DFT results

We ran HSE06 hybrid DFT on Na2Bi2O2SSe [No. 99] (-0.75% [001] uniaxial strain) and found that its calculated lowest direct bandgap is 2.066 eV.

When TiCu5Sb [P4/mmm] is calculated with HSE06 hybrid DFT, the min. optical phonon freq. at Γ (imag. as negative) is 61.15 cm-1.

We ran DFT (PBEsol) on tin silicide (SnSi3) [No. 115] (+3% [100] uniaxial strain) and found that its average volume per atom is 24 Å3/atom.

When scandium zirconium tin nitride (ScZrSnN) [No. 186] is calculated with r2SCAN meta-GGA, the ab-plane electron-phonon resistivity at 300 K is 18.24 micro-ohm cm, the e-ph resistivity at 300 K (I ∥ c) is 43.85 micro-ohm cm, the electron-phonon coupling strength λ is 0.410 and the conduction-electron mean free path at 300 K is 7.317 nm.

We ran MGGAC on CTe2 [No. 72] and found that its calculated electronic band gap is 0.6 eV.

We ran HSE06 hybrid DFT on NbCoIrSi2 [I-4m2] (remark: doubtful: the cells may be in different spin or electronic states, so their differences needn't come from the stated change) and found that its E_form is -0.6 eV per atom.

When TiS2 [P42/mnm] (at 2 GPa) is calculated with r2SCAN meta-GGA, the unit cell dimension a is 5.821 Å, the unit-cell edge length c is 3.402 Å, the crystallographic density D_x is 3.226 g/cm3, the average nearest-neighbor distance ⟨d_NN⟩ is 2.359 Å, the shortest S–neighbor distance in the first coordination shell is 2.359 Å and the maximum distance from S to its first-shell neighbors is 2.482 Å. Measurements on TiS2 (hexagonal, P-3m1) at ambient pressure find a density of 3.22 g/cm³.

When SC16 GaAs ((111) biaxial strain, ε = +1.5%) is calculated with GFN1-xTB (tight binding), the min. optical phonon freq. at Γ (imag. as negative) is 51.63 cm-1.

We ran MACE-MPA-0 (machine-learned potential) on LaTlSTe [No. 160] and found that its average volume per atom is 34 Å3/atom.

When HfTaPt10 [C2/m] (-3% biaxial strain in the (001) plane, other dimensions held) is calculated with HSE06 hybrid DFT, the calculated electronic band gap is 0.0 eV.

We ran r2SCAN meta-GGA on yttrium scandium indium nitride (YScIn2N4) [No. 119] and found that its average electron effective mass is 0.21 mₑ.

When CuAu-type NbIr (-1.5% [100] uniaxial strain) is calculated with DFT (PBEsol), the calculated electronic band gap is 0.0 eV. Experimentally, unstrained NbIr (phase not stated) has a band gap of 0 eV (a metal, no gap).

When CaPd2PAs [I4mm] is calculated with DFT-LDA, the density of states N(E) averaged over approximately E_F ± 0.2 eV is 0.386 states/eV per atom.

When the Sc-Zr-Ru-Zn compound ScZrRuZn [No. 216] is calculated with DFT (PBEsol), the E_form is -0.4 eV per atom.

We ran r2SCAN meta-GGA on indium sulfide (In3S) [No. 166] (same cell size and shape as In3Se) and found that its ρλ product along [001] is 15.88 10⁻¹⁶ Ω m².

When TiVGe4 [F222] is calculated with DFT-LDA, the average volume per atom is 14 Å3/atom.

When the Mg-Ni-Ag-In compound MgNiAgIn [No. 216] is calculated with r2SCAN meta-GGA, the resistivity ρ at 300 K is 8 micro-ohm cm.

We ran DFT-LDA on Ga2Al2AsSb3 [No. 156] ((11-20) biaxial strain, ε = +1%) and found that its density of states N(E) averaged over approximately E_F ± 0.2 eV is 0.030 states/eV per atom, its E_strain is 2.029 meV/atom and its average in-plane stress (tensile positive) is 1.210 GPa.

We ran DFT-LDA on NiAs-type NbS (-1% [1-100] uniaxial strain) and found that its calculated electronic band gap is 0.0 eV.

When indium gallium antimonide (In3GaSb4) [No. 166] is calculated with HSE06 hybrid DFT, the calculated electronic band gap is 0.0 eV.

We ran r2SCAN meta-GGA on tantalum germanide (TaGe) [No. 63] (same cell size and shape as HfGe) (remark: doubtful) and found that its average v_F is 5.260 10⁵ m/s.

We ran HSE06 hybrid DFT on Ti3Nb3W2Al4 [I4/mmm] and found that its incompressibility is 166 GPa.

When aluminum gallium telluride (AlGa3Te6) [No. 1] is calculated with r2SCAN meta-GGA, the average volume per atom is 32 Å3/atom.

We ran r2SCAN meta-GGA on TiMoPt6 [P4/mmm] and found that its E_form is -0.5 eV per atom.

We ran DFT (PBEsol) on Nb3B2 [P4/mbm] and found that its unit cell dimension a is 6.167 Å, its unit-cell edge length c is 3.269 Å, its crystallographic density D_x is 8.025 g/cm3 and its average nearest-neighbor distance ⟨d_NN⟩ is 2.217 Å. In experiments on it, a = 6.185, c = 3.28 Å (tetragonal) and the density is 7.95 g/cm³ (tetragonal, theoretical density from lattice).

We ran r2SCAN0 on zinc cadmium selenide (ZnCdSe2) [No. 26] and found that its calculated electronic band gap is 2.8 eV. Experiment gives ZnCdSe2 (alloy, F-43m) a band gap of 2.1 eV (experimental value quoted from Adachi's 2009 compilation).

When NbNiCuAl [P-6m2] is calculated with HISS, the average volume per atom is 14 Å3/atom.

When lanthanum lutetium oxide (LaLu3O6) [No. 146] is calculated with DFT (PBEsol), the E_form is -3.5 eV per atom.

We ran PET-OMAD-S (machine-learned potential) on CaRh3SiGe [No. 187] and found that its min. optical phonon freq. at Γ (imag. as negative) is 82.35 cm-1.

When cadmium magnesium selenide (Cd2Mg5Se7) [No. 160] is calculated with DFT (PBEsol), the average volume per atom is 27 Å3/atom.

We ran PBEsol+U on copper cobalt bromide (Cu2CoBr4) [No. 121] and found that its direction-averaged hole mass m_h (harmonic mean) is 0.906 mₑ and its maximum site-projected spin moment is 2.570 Bohr magnetons.

We ran r2SCAN meta-GGA on silver scandium indium sulfide (Ag2ScInS4) [No. 82] and found that its E_form is -1.0 eV per atom.